Q: What does HSE06 give for AgCd₂GaO₄ in I4̄2m?
A: The magnetic moment per atom is 0.00 μB/atom.

Task: estimate the r2SCAN result for YCoC2H in Amm2.
Answer: volumetric mass density 5.83 g/cm3, energy relative to competing phases 25 meV/atom, atomisation energy per atom 5.65 eV per atom and DOS(E_F) 0.04 per eV per atom

Task: estimate the PBE result for V₅B₄S₄ in Pm.
Answer: formation energy -0.80 eV per atom

In experiments on Cs2MnBr4 (Pnma), the volume is 38.27 Å³/atom (diffraction).
Task: estimate the r2SCAN+U+rVV10 result for Cs₂MnBr₄ in Cmc2₁.
Answer: atomic volume 42.1 Å^3/atom

Task: estimate the r2SCAN+rVV10 result for Sillén-type BaBiO₂Br in Cmcm.
Answer: volumetric mass density 6.71 g/cm3 and atomisation energy per atom 4.58 eV per atom

Task: estimate the HSE06 result for K₃Cu₂O₄ in Cmcm.
Answer: atomic volume 16.7 Å^3/atom

Task: estimate the r2SCAN+U result for Mn₂OF₂ in Cc.
Answer: volumetric mass density 4.31 g/cm3

Task: estimate the DD-r2SCANH with spin-orbit coupling result for elpasolite Cs₂KAlF₆.
Answer: computed energy band gap 12.62 eV

Task: estimate the r2SCAN result for CoRh in P-6m2.
Answer: volumetric mass density 10.67 g/cm3, atomisation energy per atom 5.07 eV per atom and DOS(E_F) 0.777 per eV per atom

Task: estimate the PBEsol, harmonic result for TbPd₄Cd₃ in Im3̄m.
Answer: lowest Γ-point optical phonon frequency (PBEsol, negative if imaginary) -19 cm-1, ω_max(Γ) (PBEsol, no NAC) 172 cm-1, PBEsol frequency of the softest cell-doubling mode (negative values denote imaginary modes) 17 cm-1, PBEsol frequency of the most unstable phonon mode (negative, or 0 if no mode is unstable) -19 cm-1 and upper edge of the PBEsol phonon spectrum 172 cm-1

Task: estimate the r2SCAN+U+rVV10 result for RaMnO(BO3) in P21/m (remark: the magnetic order is undecided).
Answer: maximum local moment m_max 3.35 μB, μ_0M_s 0.48 T and ferromagnetic stabilization energy relative to the lowest competing magnetic order 0.0 meV per magnetic atom

Task: estimate the r2SCAN+U+rVV10 result for Mn₂OCl₂ in I4/mmm.
Answer: atomic volume 18.5 Å^3/atom